DFT results

crystal & symmetry & system & method & remark & result & experiment \\
\hline
CuSnSb$_2$ (110) surface & I$\bar{4}$2d & 6.5 Å thin film & hybrid DFT (HSE06) & - & work function φ 4.98 eV & - \\
CuAgSiSe3 & P1 & - & DFT (PBEsol) & - & cell volume per atom 22.2 Å3/atom & - \\
CdZn$_2$SeTe$_2$ (100) surface & I$\bar{4}$m2 & 10.7 Å thin film & DFT (r2SCAN) & - & IP 5.43 eV & - \\
ordered Cs$_{0.75}$Rb$_{0.25}$Br & Im$\bar{3}$m & iodine substituting for bromine, 1 of 16 replaced & DFT (r2SCAN) & - & a 8.610 Å; mean distance between the dopant and its 8 nearest neighbours 3.804 Å; relative change in volume per atom 1.498 % & - \\
VSbO$_5$ & C2/c & tin substituting for antimony, 1 of 4 replaced & DFT (LDA) & doubtful: it includes the strain energy of another functional's geometry & energy of substitution 0.61 eV & - \\
GeO & - & aluminum substituting for germanium in a sheet, 25% Al-doped & hybrid DFT (HSE06) & - & calculated width of the largest electronic gap close to E$_F$ 1.537 eV; calculated HOMO-LUMO energy gap ΔE$_{HL}$ 1.408 eV; net spin magnetic moment per cell 1 Bohr magnetons; max. atomic spin moment m$_s$ 0.098 Bohr magnetons & - \\
LaSAt & R$\bar{3}$m & neutral native lanthanum interstitial, calculated in a cell of 24 atoms & r2SCAN+D3(BJ) & - & largest host-atom relaxation distance 0.163 Å & - \\
HfTi$_2$N$_3$ & P$\bar{1}$ & - & optB88-vdW & - & DOS near E$_F$ (about ±0.4 eV) 0.422 states/eV per atom & - \\
V$_2$O$_5$ & Cc & neutral oxygen vacancy defect (site 4 of 5), calculated in a cell of 28 atoms & hybrid DFT (HSE06) & - & calculated width of the largest electronic gap close to E$_F$ 1.572 eV; calculated HOMO-LUMO energy gap ΔE$_{HL}$ 0.981 eV; net spin magnetic moment per cell 2 Bohr magnetons; max. atomic spin moment m$_s$ 0.944 Bohr magnetons & undoped V2O5 (layered bulk V2O5, Pmmn): optical gap = 2.35 eV (optical measurement from earlier literature) \\
Y$_2$Sb (001) surface & P4/nmm & 8.4 Å thin film & r2SCAN+SOC & - & DOS near E$_F$ (about ±0.2 eV) 0.849 states/eV per atom & - \\
Pd2NiTe2 & Ibam & (010) surface, 11.3 Å film & HISS & - & calculated band gap 0.00 eV & - \\
ordered In$_{0.4}$Al$_{0.6}$P$_{0.4}$As$_{0.6}$ (100) surface & C2 & 13.6 Å thin film & TM & doubtful: it includes the strain energy of another functional's geometry & γ$_{surf}$ 1.07 J/m^2 & - \\